Computed values

BEEF-vdW run on Fe2Co5Ni (I4/mmm), -3% uniaxial strain along [001] finished: net magnetization = 1.76 μB per atom
PBEsol+SOC run on CoPtBr6 (C2/m), spins alternating (110) planes finished: net magnetization = 0.00 μB per atom
DFT (LDA) run on VFeCoGa (F4̄3m), +1.6% axial strain in the [001] direction (remark: doubtful: the smearing may have much effect on the result) finished: net magnetization = 0.13 μB per atom
DFT-PBEsol run on MoFe₂Ni₅ (I4/mmm) (remark: doubtful) finished: net magnetization = 0.70 μB per atom
DFT-PBEsol run on Fe₃Si (Fm3̄m), -2.4% axial strain in the [001] direction finished: net magnetization = 1.16 μB per atom; vs experiment: unstrained Fe3Si (D0_3 (AlFe3 type), Fm-3m): saturation moment per atom = 1.21 μB (6.5 K)
DFT-r2SCAN run on NpCuPO (P4/nmm), +2.4% axial strain in the [001] direction finished: net magnetization = 0.76 μB per atom
DFT-PBEsol run on HoLa₂O₄Cl (P4/mmm) finished: net magnetization = 0.50 μB per atom
DFT-PBEsol run on MnFe₄Pt₃Pd₄ (Pmmm), at the lattice parameters of MnFe₄Pt₃Ni₄ finished: net magnetization = 1.33 μB per atom
vdW-DF-cx run on L21 TaCo₂Al, ε_biax = +2% in the (110) plane finished: net magnetization = 0.43 μB per atom; vs experiment: unstrained TaCo2Al (Fm-3m): saturation moment per atom = 0.375 μB
DFT-PBEsol run on YFe₂Ge₂ (I4/mmm), at the lattice parameters of YPt₂Ge₂ finished: net magnetization = 0.79 μB per atom
BEEF-vdW run on LaTa₂Fe₃ (P4/mmm), FM state finished: net magnetization = 0.00 μB per atom
LDA+U run on NiPtF₆ (P312) finished: net magnetization = 0.25 μB per atom; vs experiment: NiPtF6 (phase not stated): saturation moment per atom = 0.138 μB (4.2 K)
DFT-HSE06 run on C6H18Cr2N12 (R-3), at 2 GPa finished: net magnetization = 0.16 μB per atom
DFT-PBEsol run on MnPt₄CoNi₃ (Imm2), ε_biax = +1% in the (001) plane finished: net magnetization = 0.89 μB per atom
DFT-r2SCAN run on Fe₅Co₂Pd (I4̄m2) (remark: doubtful: the cells may differ in a second way, such as a distortion that only some of them made, so their differences needn't come from the stated change) finished: net magnetization = 2.23 μB per atom
AM05 run on Pu4As3P (Pm-3m), +0.5% biaxial strain in the (001) plane finished: net magnetization = 2.49 μB per atom
DFT-PBEsol run on MoGa2SbO8 (Cmmm) (remark: not the ground state) finished: net magnetization = 0.08 μB per atom
WC run on MgV₂ZrO₆ (R3), FM state finished: net magnetization = 0.40 μB per atom
DFT-PBEsol run on Ru5Rh3 (Im-3m), on the lattice of Ru5Co3 (remark: doubtful) finished: net magnetization = 0.13 μB per atom
DFT-HSE06 run on FePd₄Au (Pmmm), up-down-up-down spin configuration finished: net magnetization = 0.00 μB per atom
DFT-HSE06 run on Zn₂SbMn₃O₈ (R3̄m) (remark: not the ground state) finished: net magnetization = 1.00 μB per atom
DFT-HSE06 run on GdRu₂Si₂ (I4/mmm) finished: net magnetization = 1.44 μB per atom; vs experiment: saturation moment per atom = 1.4 μB (ThCr2Si2-type tetragonal, forced ferromagnetic, single crystal, 5 K, magnetization)
DFT-PBEsol run on Fe₂Rh₅Pt (I4/mmm), ε_biax = +3% in the (001) plane finished: net magnetization = 0.97 μB per atom
DFT-PBEsol run on Fe₅Sn (P3̄m1) finished: net magnetization = 1.86 μB per atom